Calculated properties

## Bi3Sr5 [P6_3/mcm], under uniaxial strain of -0.75% in the [11-20] direction
PBEsol results
density of states within about 0.4 eV of the Fermi energy: 0.320 states/eV per atom
strain energy per atom: 0.453 meV/atom
uniaxial normal stress (compression negative): -0.504 GPa

## Ga2Zn2Te5 [P-3m1]
PBE+D3(BJ) results
formation energy: -0.2 eV/atom

## GeO [P4/nmm], pressurized to 1.5 GPa
HSEsol results
calculated E_gap: 1.3 eV

## HfSeTe, free-standing 2D crystal
HSE06 results
calculated E_gap: 0.7 eV

## Hg2SeTe [R3m]
r2SCAN+rVV10 results
V/N: 32 Å³/atom

## Pt3Co3Fe2 [Fmmm]
PBEsol results
V/N: 13 Å³/atom

## Ge2SiN4 [Pm], under uniaxial strain of -2% in the [010] direction
HSE06 results
calculated E_gap: 4.8 eV

## SnSTe [P3m1], under uniaxial strain of +1% in the [0001] direction
r2SCAN results
density of states within about 0.4 eV of the Fermi energy: 0.263 states/eV per atom

## Ag [Fm-3m]
r2SCAN results
V/N: 17 Å³/atom
experiment: volume = 16.87 Å³/atom (diffraction)

## NiFeB2 [Amm2], (001) in-plane biaxial strain of +1%
PBE results
magnetic moment per atom: 0.3 μB/atom

## AlGaIn2O6 [P-6m2], uniaxial strain ∥ [0001]: +2.25%, transverse dimensions constant
HSE06@PBE results
calculated E_g^dir: 3.561 eV

## GaAlIn2S6 [P-6m2]
HSE06@PBE results
calculated E_g^dir: 1.313 eV

## TaP [P-6m2]
PBEsol results
⟨v_F⟩: 4.050 10⁵ m/s

## Cd3S2Se [P3m1], -3% biaxial strain in the (0001) plane
Stillinger-Weber (force field) results
V/N: 25 Å³/atom

## Pt2Mn3W3 [P-6m2], (11-20) in-plane biaxial strain of -1.5%
PET-OMat-S (machine-learned potential) results
strain energy per atom: 8.821 meV/atom
mean in-plane stress σ_∥ (positive = tensile): -6.913 GPa

## FeNb4S8 [F-43m]
r2SCAN results
magnetic moment per atom: 0.3 μB/atom

## D03 GaFe3 [Fm-3m]
PBEsol results
min. optical phonon freq. at Γ (imag. as negative): 214.0 cm⁻¹

## TiCrC2 [R-3m], +1% uniaxial strain along [11-20]
PBE results
remark: doubtful
unit-cell edge length c: 14.53 angstrom
density: 5.563 g cm⁻³
nearest-neighbor distance averaged over all atoms: 2.073 angstrom
minimum distance from Cr to its nearest neighbors: 2.055 angstrom
maximum first-shell Cr–neighbour separation r_max: 2.068 angstrom
mean lateral strain ε_lat: -0.231 %

## Ti2LiO4 spinel, (001) in-plane biaxial strain of +3%
PET-MAD-S 1.6 (machine-learned potential) results
strain energy per atom: 12.18 meV/atom
mean in-plane stress σ_∥ (positive = tensile): 6.018 GPa

## CuAu-ordered Ga2PAs [P-4m2], (001) in-plane biaxial strain of +0.5%
r2SCAN+rVV10 results
strain energy per atom: 0.392 meV/atom
mean in-plane stress σ_∥ (positive = tensile): 0.726 GPa

## Pb2HfSnO6 [Pmm2]
SevenNet-0 (machine-learned potential) results
V/N: 14 Å³/atom

## Sn2GeSi [R3m], (0001) in-plane biaxial strain of +2.4%
GFN1-xTB (tight binding) results
V/N: 29 Å³/atom

## AgSbS2 [Pmmm], +2.4% biaxial strain in the (001) plane
PBEsol results
V/N: 24 Å³/atom
experiment: unstrained AgSbS2 (C2/c): volume = 23.17 Å³/atom (diffraction)

## Hf2Pb2N3F3 [Pmmm]
r2SCAN+rVV10 results
calculated E_gap: 0.0 eV

## GaVO4 [Cmmm]
PW91 results
harmonic average of the effective mass of holes over crystal directions: 1.884 mₑ

## Mg3InGaO6 [R3m], -1.5% uniaxial strain along [0001]
PBEsol results
strain energy per atom: 1.503 meV/atom
uniaxial normal stress (compression negative): -2.539 GPa

## AlGa2P3 [I-4m2]
PBEsol results
min. optical phonon freq. at Γ (imag. as negative): 96.63 cm⁻¹

## Ni4SiGe3 [Pm], (100) in-plane biaxial strain of -1.6%
PET-OMAD-S (machine-learned potential) results
V/N: 13 Å³/atom

## BaH2 [Fm-3m]
PBEsol results
energy relative to the P63/mmc phase: 45.68 meV/atom

## γ′-Ni2Fe2N
MACE-MPA-0 (machine-learned potential) results
min. optical phonon freq. at Γ (imag. as negative): 40.63 cm⁻¹

## Ga2CaP2 [P6_3/mmc], (0001) in-plane biaxial strain of +2.4%
CHGNet 0.3.0 (machine-learned potential) results
min. optical phonon freq. at Γ (imag. as negative): 41.68 cm⁻¹

## LaRbS2 [R-3m], under uniaxial strain of -1.6% in the [0001] direction
PBEsol results
mean lateral strain ε_lat: 0.384 %